Computed values

Formula; Symmetry; System; Functional; Atomic volume [Å^3/atom]; experiment
FeO (ferrous oxide); No. 225; biaxial ε∥ = +0.8%, (111) plane; DFT-PBEsol; 9.6; unstrained FeO (Fm-3m): volume 10.12 Å³/atom (298 K, diffraction)
Ga₂AlAs₃; No. 156; -; MACE-MPA-0 (machine-learned potential); 23.5; -